At the r²SCAN level, Lu2TiO5 [Cmcm] shows an electronic permittivity by r2SCAN of 4.18.
At the r²SCAN level, the zirconium iron silicide ZrFe5Si3 [P63/m, No. 176] (elements: metals) shows an energy of the cheapest swap of two unlike atoms of 0.59 eV.
According to r2SCAN+rVV10, a (021) slab of silver sulfide Ag2S [Cmcm, No. 63] (remark: perhaps lowered by a distortion) has a surface energy of 0.52 J/m².
According to r²SCAN, Ba7Fe7F34 [C2/m] (remark: the magnetic order is undecided) has a largest atomic moment of 3.98 μB, a magnetisation of 0.07 T and a lead of parallel spins over the best other order of -23 meV per magnetic atom.
At the r2SCAN+rVV10, harmonic level, the aluminum selenide Al5Se8 [F-43m, No. 216] shows a lowest optical phonon at Γ (negative if imaginary) by r2SCAN of 83 cm⁻¹, a highest phonon at Γ without the LO shift by r2SCAN of 350 cm⁻¹, a lowest phonon among the waves that double the cell (negative if imaginary) by r2SCAN of 45 cm⁻¹, a most imaginary phonon (negative, or 0 if there is none) by r2SCAN of 0 cm⁻¹, a top of the phonon spectrum by r2SCAN of 370 cm⁻¹ and a mean phonon frequency by r2SCAN of 186 cm⁻¹.
At the r²SCAN level, Sr3Pd2O5 [Immm] shows a density of 6.29 g/cm³, an energy above competing phases of 29 meV/atom and a cohesive energy of 4.88 eV/atom.
According to RPA, on RPBE's structures, the (010) surface of TaV2C [Cmcm] has an adsorption energy of CO in the RPA of -2.89 eV.
According to HSE06, Ca2BiGaO6 [P21/c] has a computed least direct gap of 2.81 eV.
According to r²SCAN, the (110) surface of InF3 [Cmcm] has an ionization energy of 9.91 eV.
According to r2SCAN+rVV10, the calcium gallium sulfide CaGa2S4 [Cccm, No. 66] has a magnetic moment of 0.00 μB per atom.
At the r²SCAN level, a (001) slab of yttrium bismuth gallium oxide Y17Bi6GaO36 [P1, No. 1] shows a surface energy of 0.89 J/m².
At the HSE06 level, the lead titanium oxide PbTi2O6 [Pbcn, No. 60] shows a magnetic moment of 0.00 μB per atom.
According to r²SCAN, the (010) surface of Zn2InPN4 [Pmn21] has an ionization energy of 5.18 eV.
According to r2SCAN+U+rVV10, the (110) surface of LiNi2O4 [Imma] has a surface energy of 1.23 J/m².
At the RPBE level, a (0001) slab of tsumoite (BiTe) shows an adsorption energy of O by RPBE of 2.00 eV.
According to RPBE, a (10-10) slab of palladium telluride Pd3Te8 [R-3, No. 148] has an adsorption energy of H by RPBE of 0.28 eV, an adsorption energy of O by RPBE of 1.85 eV and an adsorption energy of H less that of O by RPBE of -1.57 eV.
According to G₀W₀@r2SCAN, the silver cadmium indium selenide AgCd2InSe4 [I-42m, No. 121] (start: r²SCAN, carriers: both) has a hole mass by G0W0, in the heaviest direction of 0.83 mₑ, an assured density-of-states mass of the holes by G0W0 of 0.68 mₑ, a complexity factor of the holes by G0W0 of 0.9 and an assured complexity factor of the holes by G0W0 of 0.9.
At the r²SCAN level, UFe4Al8 intermetallic [I4/mmm, No. 139] shows a computed band gap of 0.00 eV.
According to HSE06, Sn3Se3S [P21/m, No. 11] has a computed least direct gap of 0.30 eV.
According to HSE06, the barium copper scandium sulfide BaCuScS3 [Cmcm, No. 63] has a computed least direct gap of 1.98 eV and a computed band gap with spin-orbit coupling of 1.74 eV. As measured, it has a band gap of 2.06 eV (powder, diffuse reflection spectroscopy).
At the HSE06 level, FeSnSbO6 [P-31c, No. 163] shows a magnetic moment of 0.00 μB per atom.
At the r²SCAN level, the holmium iron carbide HoFeC2 [Amm2, No. 38] (remark: 4f moments left out) shows a largest atomic moment of 1.66 μB, a magnetisation of 0.00 T, a size of the spin polarisation at Fermi level of 0.00 % and a lead of parallel spins over the best other order of -17 meV per magnetic atom.
According to HSE06, BaZnOSe [P63mc] has a computed band gap of 3.07 eV.
According to RPBE, the (301) surface of FeCo8 [I4/mmm] has an adsorption energy of H by RPBE of -0.44 eV.